Calculated properties

When iron cobalt germanide (Fe₂CoGe) in P4/mmm (-1% isotropic strain within the (100) plane) is calculated with PBEsol+SOC, the net spin moment is 1.33 μ_B/atom. As measured, unstrained Fe2CoGe (F-43m) has a saturation moment per atom of 1.35 μB (polycrystal, 5 K, SQUID magnetometry at 5 T).